Calculated properties

[GGA-PBEsol] tetrataenite (FeNi): elastic stiffness constant C12 = 45.28 GPa, elastic stiffness constant C13 = 163.7 GPa, elastic stiffness constant C33 = 336.9 GPa, elastic stiffness constant C44 = 143.1 GPa, highest spin magnetic moment among all atomic sites = 2.533 μB, isotropic Poisson ratio (VRH) = 0.288 [measured: Fe0.5Ni0.5 (alloy, Fm-3m): ordered moment = 2.54 μB (single crystal, for Fe, 300 K, disordered, neutron scattering)]
[r²SCAN] CrZrN2 (P4/mmm): elastic stiffness constant C12 = 121.2 GPa, elastic stiffness constant C13 = 124.4 GPa, elastic stiffness constant C33 = 484.3 GPa, elastic stiffness constant C44 = 133.9 GPa, highest spin magnetic moment among all atomic sites = 3.105 μB, isotropic Poisson ratio (VRH) = 0.231
[GGA-PBE] Co3 Ru1 (#221): elastic stiffness constant C12 = 162.3 GPa, elastic stiffness constant C44 = 167.2 GPa, highest spin magnetic moment among all atomic sites = 1.030 μB, isotropic Poisson ratio (VRH) = 0.261, polycrystalline longitudinal sound velocity = 6.056 km/s, polycrystalline shear wave velocity = 3.443 km/s
[GGA-PBEsol] Ni (remark: doubtful): elastic stiffness constant C12 = 185.3 GPa, isotropic Poisson ratio (VRH) = 0.294, polycrystalline longitudinal sound velocity = 6.366 km/s [measured: C12 = 147.3 GPa (single crystal, 293 K, adiabatic), Poisson's ratio = 0.312 (polycrystal, 293 K, soft), longitudinal speed of sound = 6040 m/s (298 K)]
[GGA-PBEsol] L10 CoPt (#123): elastic stiffness constant C12 = 113.1 GPa, elastic stiffness constant C13 = 183.8 GPa, elastic stiffness constant C33 = 349.1 GPa, elastic stiffness constant C44 = 150.6 GPa, highest spin magnetic moment among all atomic sites = 1.827 μB, isotropic Poisson ratio (VRH) = 0.287 [measured: ordered moment = 1.7 μB (for Co, on a powder)]
[GGA-PBEsol] Heusler Co₂MnGa: elastic stiffness constant C12 = 193.9 GPa, elastic stiffness constant C44 = 159.8 GPa, highest spin magnetic moment among all atomic sites = 2.573 μB, isotropic Poisson ratio (VRH) = 0.314, polycrystalline longitudinal sound velocity = 6.255 km/s, polycrystalline shear wave velocity = 3.259 km/s [measured: ordered moment = 3 μB (L21, for Mn)]
[GGA-PBE] L12 PtNi₃ (#221): elastic stiffness constant C12 = 165.0 GPa, elastic stiffness constant C44 = 121.7 GPa, highest spin magnetic moment among all atomic sites = 0.719 μB, isotropic Poisson ratio (VRH) = 0.306, polycrystalline longitudinal sound velocity = 5.075 km/s, polycrystalline shear wave velocity = 2.682 km/s
[GGA-PBE] L12 Pt₃Fe (#221) (remark: not the ground state): elastic stiffness constant C12 = 183.8 GPa, elastic stiffness constant C44 = 105.5 GPa, highest spin magnetic moment among all atomic sites = 3.215 μB, direction-averaged Drude plasma frequency = 5.691 eV, mean ρ0 × λ over crystal directions = 8.053 10⁻¹⁶ Ω m², isotropic Poisson ratio (VRH) = 0.330 [measured: ordered moment = 3.3 μB (Cu3Au type, for Fe, atomically ordered, neutron diffraction)]
[GGA-PBE] Pd (remark: doubtful): elastic stiffness constant C12 = 153.0 GPa [measured: C12 = 173.5 GPa (single crystal)]
[GGA-PBEsol] beta-Co: elastic stiffness constant C12 = 201.8 GPa, elastic stiffness constant C44 = 167.9 GPa, highest spin magnetic moment among all atomic sites = 1.585 μB, isotropic Poisson ratio (VRH) = 0.295, polycrystalline longitudinal sound velocity = 6.556 km/s, polycrystalline shear wave velocity = 3.537 km/s [measured: C12 = 160 GPa (298 K), C44 = 92 GPa (298 K), Poisson's ratio = 0.337 (β (fcc), 298 K); Co (P63/mmc): longitudinal speed of sound = 5.88 km/s (293 K), transverse speed of sound = 3.04 km/s (polycrystal); Co (cubic close-packed (fcc), nanocrystalline, Fm-3m): ordered moment = 1.8 μB (film, 21.6 nm, for Co, 300 K, SQUID magnetometry)]
[LDA] Ni3Zn (Pm-3m), on the lattice of Ni3Si: elastic stiffness constant C12 = 254.4 GPa, elastic stiffness constant C44 = 150.9 GPa, highest spin magnetic moment among all atomic sites = 0.390 μB, isotropic Poisson ratio (VRH) = 0.356, polycrystalline longitudinal sound velocity = 6.353 km/s, polycrystalline shear wave velocity = 3.007 km/s
[LDA] bcc Fe: elastic stiffness constant C12 = 199.5 GPa, elastic stiffness constant C44 = 155.8 GPa, highest spin magnetic moment among all atomic sites = 1.977 μB, isotropic Poisson ratio (VRH) = 0.297, polycrystalline longitudinal sound velocity = 6.802 km/s, polycrystalline shear wave velocity = 3.657 km/s [measured: C12 = 136 GPa (single crystal, 300 K), C44 = 116 GPa (α, 298 K), ordered moment = 2.2 μB (for Fe, by neutron scattering), Poisson's ratio = 0.29 (α, bcc), longitudinal speed of sound = 5957 m/s (293 K, soft iron), transverse speed of sound = 3224 m/s, or 3.224 km/s (293 K, soft iron)]
[GGA-PBE] L10 FePt (#123): elastic stiffness constant C12 = 78.02 GPa, elastic stiffness constant C13 = 153.4 GPa, elastic stiffness constant C33 = 303.8 GPa, elastic stiffness constant C44 = 110.8 GPa, highest spin magnetic moment among all atomic sites = 2.944 μB [measured: ordered moment = 2.8 μB (for Fe, by neutron diffraction, on a bulk sample)]
[BLYP] L12 CoPd₃: elastic stiffness constant C12 = 122.9 GPa, elastic stiffness constant C44 = 67.66 GPa, highest spin magnetic moment among all atomic sites = 2.115 μB, isotropic Poisson ratio (VRH) = 0.352, polycrystalline longitudinal sound velocity = 4.426 km/s, polycrystalline shear wave velocity = 2.113 km/s [measured: CoPd3 (alloy, Fm-3m): ordered moment = 2 μB (for Co, neutron diffuse scattering)]
[r²SCAN] CsCl-type FeRh: elastic stiffness constant C12 = 174.8 GPa, elastic stiffness constant C44 = 100.5 GPa, highest spin magnetic moment among all atomic sites = 3.361 μB, isotropic Poisson ratio (VRH) = 0.329, polycrystalline longitudinal sound velocity = 5.777 km/s, polycrystalline shear wave velocity = 2.915 km/s [measured: ordered moment = 3.3 μB (CsCl type, for Fe, antiferromagnetic state, low temperature, near-equiatomic)]
[GGA-PBE] fluorite TiO₂ (remark: doubtful): elastic stiffness constant C12 = 75.89 GPa, isotropic Poisson ratio (VRH) = 0.350 [measured: TiO2 (rutile, P42/mnm): Poisson's ratio = 0.281 (single crystal, 298 K, Hill average from single-crystal constants, Brillouin scattering)]